Computed values

formula  space group  system  method  result  expt.
tetragonal HfZrO4  #119  -  HSE06@PBE  calculated widest band gap in the vicinity of the Fermi level 6.027 eV; calculated HOMO-LUMO energy gap ΔEHL 6.027 eV  -
B2 AuMg  #221  -  PET-OMat-S (machine-learned potential)  atomic volume 18.0 Å3/atom  volume 17.31 Å³/atom (diffraction)
Ge2SiN4  Pm  neutral Ge vacancy (site 1 of 4), 42-atom cell  HSE06+D3(BJ)  calculated widest band gap in the vicinity of the Fermi level 1.673 eV; calculated HOMO-LUMO energy gap ΔEHL 1.531 eV; net spin magnetic moment per cell 4 μB; highest spin magnetic moment among all atomic sites 0.620 μB  -
hexagonal ZrN  #194  (10-10)-oriented surface, 8.2 Å thick film  GGA-PBEsol  surface formation energy 2.39 J/m^2  -